First-principles data

In the lab, CaMoO4 (I41/a) shows a refractive index of 1.974 (powellite, tetragonal, at 589 nm). When powellite (calcium molybdenum oxide) is calculated with HSE06+BSE, the exciton binding energy (lowest direct state) is 1.440 eV, the photon energy of the first optically allowed exciton resonance is 3.964 eV and the n(589 nm) with excitonic effects is 2.078.
When GaAsO4 (space group I-4) is calculated with HSE06+BSE, the exciton binding energy (lowest direct state) is 1.398 eV, the photon energy of the first optically allowed exciton resonance is 4.503 eV and the n(589 nm) with excitonic effects is 1.703.
When CaZrHf2O7 (space group C2) (+2% biaxial strain in the (001) plane, other dimensions held) is calculated with HSE06+BSE, the exciton binding energy (lowest direct state) is 0.963 eV, the photon energy of the first optically allowed exciton resonance is 5.261 eV and the n(589 nm) with excitonic effects is 2.010.
We ran HSE06+BSE on RbScCdBr6 (space group P312) and found that its exciton binding energy (lowest direct state) is 1.385 eV, its photon energy of the first optically allowed exciton resonance is 2.985 eV and its n(589 nm) with excitonic effects is 2.014.
When KB$_{2}$NbO$_{6}$ (space group R$\bar{3}$) is calculated with HSE06+BSE, the exciton binding energy (lowest direct state) is 1.314 eV, the photon energy of the first optically allowed exciton resonance is 3.524 eV and the n(589 nm) with excitonic effects is 1.974.
We ran HSE06+BSE on BaSbAsO$_{6}$ (space group P312) and found that its exciton binding energy (lowest direct state) is 0.693 eV and its n(589 nm) with excitonic effects is 1.934.
When Na$_{2}$Li$_{2}$HfO$_{4}$ (space group C2/m) is calculated with HSE06+BSE, the exciton binding energy (lowest direct state) is 0.627 eV, the photon energy of the first optically allowed exciton resonance is 4.294 eV and the n(589 nm) with excitonic effects is 1.885.
We ran G0W0+BSE on K$_{2}$MoF$_{5}$ (space group P4/mmm) (remark: not the ground state) and found that its exciton binding energy (lowest direct state) is 4.337 eV.
When LaAuSO$_{2}$ (space group P2$_{1}$) (under biaxial strain of -3.6% in the (001) plane, other dimensions fixed) is calculated with G0W0+BSE (remark: doubtful), the exciton binding energy (lowest direct state) is 0.797 eV and the photon energy of the first optically allowed exciton resonance is 2.483 eV.
We ran HSE06+BSE on BFCl$_{2}$ (space group Cmcm) (P = 1.5 GPa) and found that its exciton binding energy (lowest direct state) is 3.089 eV, its photon energy of the first optically allowed exciton resonance is 5.007 eV and its n(589 nm) with excitonic effects is 1.695.
We ran HSE06+BSE on lithium zinc orthophosphate (space group I$\bar{4}$) (+1% [100] uniaxial strain, lateral dimensions fixed) and found that its exciton binding energy (lowest direct state) is 1.273 eV, its photon energy of the first optically allowed exciton resonance is 5.827 eV and its n(589 nm) with excitonic effects is 1.694.
We ran HSE06+BSE on Al$_{2}$SnI$_{6}$ (space group R3) and found that its exciton binding energy (lowest direct state) is 0.629 eV and its photon energy of the first optically allowed exciton resonance is 2.444 eV.
As measured, TiO2 (P42/mnm) has an exciton binding of 0.004 eV (by wavelength-modulated optical absorption, on a single crystal). As measured, TiO2 (phase not stated) has a refractive index of 2.7 (at 632 nm, 298 K). We ran HSE06+BSE on titanium(IV) oxide(B) (space group C2/m) and found that its exciton binding energy (lowest direct state) is 0.557 eV, its photon energy of the first optically allowed exciton resonance is 4.011 eV and its n(589 nm) with excitonic effects is 2.480.
When Sr$_{2}$CuO$_{2}$F (space group R$\bar{3}$m) is calculated with HSE06+BSE, the exciton binding energy (lowest direct state) is 1.574 eV and the photon energy of the first optically allowed exciton resonance is 2.858 eV.
In experiments on ZrO2 (phase not stated) at ambient pressure, the refractive index is 2.19 (average index). We ran HSE06+BSE on rutile-type zirconium(IV) oxide (P = 4 GPa) and found that its exciton binding energy (lowest direct state) is 0.391 eV and its n(589 nm) with excitonic effects is 2.269.
When CaBi$_{2}$HfO$_{6}$ (space group R3) (under biaxial strain of -2.4% in the (0001) plane) is calculated with G0W0+BSE, the exciton binding energy (lowest direct state) is 0.388 eV, the photon energy of the first optically allowed exciton resonance is 4.118 eV and the n(589 nm) with excitonic effects is 2.465.